We ran PBE0 on orthorhombic RbLiBeF4 (Pna21) and found that its E_f is -3.24 eV per atom. We ran HSE06 on defect chalcopyrite cadmium indium telluride and found that its net magnetic moment μ is 0.00 μB/atom. We ran r²SCAN on tetragonal Sr2MgGe2 (P4/mbm) (non-spin-polarized) and found that its atomic volume is 27.6 Å^3/atom. When orthorhombic K2Fe3CuAs4 (C222) is calculated with r2SCAN+rVV10, the E_f is -0.35 eV per atom. When monoclinic CoMnF4 (Cm) is calculated with r2SCAN+U, the E_f is -2.63 eV per atom. In the lab, AlPO4 (P3221) shows a volume of 12.88 Å³/atom (298 K, diffraction). When AlPO4 (Cc) is calculated with r²SCAN, the atomic volume is 15.6 Å^3/atom. When ScFeCo3B4 (Pmn21) is calculated with PBE, the E_f is -0.51 eV per atom. When Mn2GeSe4 (orthorhombic) is measured, the density is 5.062 g/cm³ (X-ray density from lattice parameters). When tetragonal Mn2GeSe4 (P-42m) is calculated with r²SCAN, the ρ is 4.60 g cm⁻³, the decomposition energy (negative if stable) is 31 meV atom⁻¹ and the cohesive energy (E_coh) is 3.56 eV per atom. When orthorhombic Ba4FeTaO8 (Cmmm) is calculated with a test of r2SCAN+U's magnetic order (no splitting calculated), the average altermagnetic splitting ⟨ΔE⟩ from HSE06 is 0.000 eV. We ran r2SCAN+rVV10 on hexagonal Cs2NiBr6 (P63mc) (non-spin-polarized) and found that its E_f is -1.15 eV per atom. When NaAcSiSe4 (P21) is calculated with r2SCAN+rVV10, the atomic volume is 27.8 Å^3/atom. When monoclinic Sr3Mn2O5(OH)2 (C2) is calculated with r2SCAN+U+rVV10, the ρ is 4.94 g cm⁻³ and the decomposition energy (negative if stable) is 30 meV atom⁻¹. When cubic NaTl2InF6 (Fm-3m) is calculated with HSE06, the computed E_g is 5.43 eV. We ran r2SCAN+rVV10 on tetragonal KAg2PS4 (I-42m) and found that its computed smallest direct gap is 1.89 eV. When triclinic ordered Na2.5Li1.5FeO5 (P-1) is calculated with r2SCAN+U, the ρ is 3.34 g cm⁻³. When cubic Cs2BiF6 (Fm-3m) is calculated with r²SCAN, the E_f is -2.62 eV per atom. When monoclinic Cu2BeSiSe4 (Pc) is calculated with r²SCAN, the ρ is 5.06 g cm⁻³, the decomposition energy (negative if stable) is 8 meV atom⁻¹ and the cohesive energy (E_coh) is 3.80 eV per atom. When Sb4O6 (solid I) is measured, the formation enthalpy is -1417.1 kJ/mol (298 K). When Sb2O3 (C2/m) is calculated with r²SCAN, the E_f is -1.38 eV per atom. We ran r²SCAN on A-site-ordered perovskite LaCu3Cr4O12 and found that its E_f is -2.02 eV per atom. We ran HSE06 on orthorhombic BaBiO2Br (Cmmm) and found that its computed E_g is 3.77 eV. We ran r2SCAN+rVV10 on orthorhombic K4PdSe5 (Pmma) and found that its atomic volume is 27.5 Å^3/atom. When rhombohedral La8Ir3Si3 (R3) is calculated with PBE, the atomic volume is 27.4 Å^3/atom. We ran r2SCAN+U on Mn2VO5 (C2/c) and found that its ρ is 4.06 g cm⁻³ and its decomposition energy (negative if stable) is 33 meV atom⁻¹. When tetragonal ordered Ba0.2Sr0.8O (I4/m) is calculated with HSEsol, the E_f is -2.80 eV per atom.